* lanthanum silver antimonide (LaAgSb) (P-6m2, hexagonal): PET-MAD-S 1.6 (machine-learned potential) (remark: without LO-TO splitting) highest phonon wavenumber at q = 0 (without LO–TO splitting) 174 cm-1
* TiNb3C2N2 (P4/mmm, tetragonal): GGA-PBEsol B0 318 GPa
* molybdenum tungsten oxide (Mo3WO12) (P1, triclinic): r2SCAN+SOC atomic volume 13.2 A^3/atom
* Y2O2S (C2/c): GGA-PBEsol calculated min. direct gap 3.070 eV
* InAl3P2As2 (R3m), -1% biaxial strain in the (0001) plane: GGA-PBEsol lowest zone-centre optic mode frequency (negative when imaginary) 49.61 cm-1, orientationally averaged electronic relative permittivity εr,∞ 9.490, isotropically averaged refractive index n(λ → ∞) 3.081, double refraction (ne − no) 0.048
* Hf4InPC2 (P-6m2, hexagonal): PET-MAD-S 1.6 (machine-learned potential) lowest zone-centre optic mode frequency (negative when imaginary) 53.76 cm-1
* intermetallic In3AuBi4 (I-42m, tetragonal): HSE atomic volume 36.9 A^3/atom
* HfNb2 (Cmmm): HSE atomic volume 19.5 A^3/atom
* Sc4In2C (I4/mmm), on the lattice of Sc4In2O: GGA-PBEsol density of states N(E) averaged over approximately EF ± 0.2 eV 1.057 states/eV per atom
* cesium rubidium gold fluoride (CsRbAu2F8) (Imm2, orthorhombic): PET-MAD-S 1.6 (machine-learned potential) atomic volume 17.8 A^3/atom
* CaIr2B2 (Fddd): GGA-PBEsol bulk resistivity at room temperature 33.9 uOhm cm
* RhGeO4 (Cmmm): MACE-MPA-0 (machine-learned potential) E_form -1.27 eV/atom
* Hf3V3C2N4 (P3m1, trigonal): r²SCAN density of states N(E) averaged over approximately EF ± 0.4 eV 0.537 states/eV per atom
* tin magnesium oxide (Sn3MgO4) (Amm2, orthorhombic): DSH calculated energy gap 1.74 eV
* bismuth gallium fluoride (BiGaF6) (R-3, rhombohedral): RPA@r2SCAN E_form -2.60 eV/atom
* barium magnesium arsenide (Ba3Mg2As4) (C2/m, monoclinic), at a pressure of 3 GPa: r2SCAN0 calculated min. direct gap 0.371 eV
* TiTa4Mo (C2/m), +0.75% uniaxial strain along [100]: PET-OMat-S (machine-learned potential) lowest zone-centre optic mode frequency (negative when imaginary) 96.60 cm-1
* calcite (calcium carbonate), at a pressure of 4 GPa: HSE06+BSE Eb (lowest direct exciton) 3.039 eV, optical gap (lowest bright exciton) 5.947 eV, refractive index at λ = 589 nm from the Bethe–Salpeter equation 1.731; vs measured: CaCO3 (R-3c) at ambient pressure: refractive index 1.58 (powder, pigment average, visible)
* scandium aluminum antimonide (ScAl4Sb5) (I-4, tetragonal): LDA (remark: doubtful) average electron effective mass 0.61 m_e
* Sr2BrClI2 (Cm): rVV10 ρ 3.776 g/cm³, average nearest-neighbor distance ⟨dNN⟩ 3.065 Å, average distance between Br and its 3 nearest neighbours 3.053 Å, average distance between Cl and its 3 nearest neighbours 2.918 Å
* Ag2CdGeTeSe3 (Cm): HSE (remark: doubtful: it includes the strain energy of another functional's geometry) mixing energy relative to Ag2CdGeTe4 and Ag2CdGeSe4 in the I-42m structure 6.234 meV/atom
* intermetallic RuRhPtAl3 (Amm2, orthorhombic), (001) biaxial strain, ε = +3%: HSE12 atomic volume 13.8 A^3/atom
* intermetallic NbIrPb (F-43m, cubic): GGA-PBEsol average electron effective mass 0.24 m_e
* K4Na2PSb (P-6m2, hexagonal): HISS calculated min. direct gap 1.058 eV, direction-averaged hole mass mh (harmonic mean) 0.638 m_e, Hill shear modulus 10.78 GPa, isotropic Young's modulus in the Voigt–Reuss–Hill (VRH) scheme 26.74 GPa, second-order elastic constant C11 34.77 GPa, second-order elastic constant C12 12.24 GPa
* intermetallic Al4ZnGa (P4/mmm, tetragonal): SevenNet-0 (machine-learned potential) atomic volume 16.6 A^3/atom
* tin germanide (SnGe) (Pmna, orthorhombic): MS-B86bl density of states N(E) averaged over approximately EF ± 0.4 eV 0.110 states/eV per atom
* NaAlSnTeSe3 (P1, triclinic), at a pressure of 6 GPa: r²SCAN static relative permittivity 10.0
* tin gold antimonide (SnAu2Sb) (Pm, monoclinic): HSE density of states N(E) averaged over approximately EF ± 0.2 eV 0.352 states/eV per atom, average electron speed at the Fermi level 12.13 10⁵ m/s
* tin silicide (SnSi7) (I-42m, tetragonal), at a pressure of 4 GPa: GGA-PBEsol (remark: without LO-TO splitting) highest phonon wavenumber at q = 0 (without LO–TO splitting) 527 cm-1
* V2CSi (Pmn21, orthorhombic): HSEsol+SOC calculated energy gap 0.00 eV
* nitrogen (C2/c, monoclinic), at a pressure of 6 GPa: HSE06+D3(BJ) calculated min. direct gap 9.033 eV; vs measured: N2 (Pa-3): optical gap 8.5 eV (film, 6 K, VUV absorption)
* intermetallic ScAgSn (F-43m, cubic): LDA density of states N(E) averaged over approximately EF ± 0.2 eV 0.138 states/eV per atom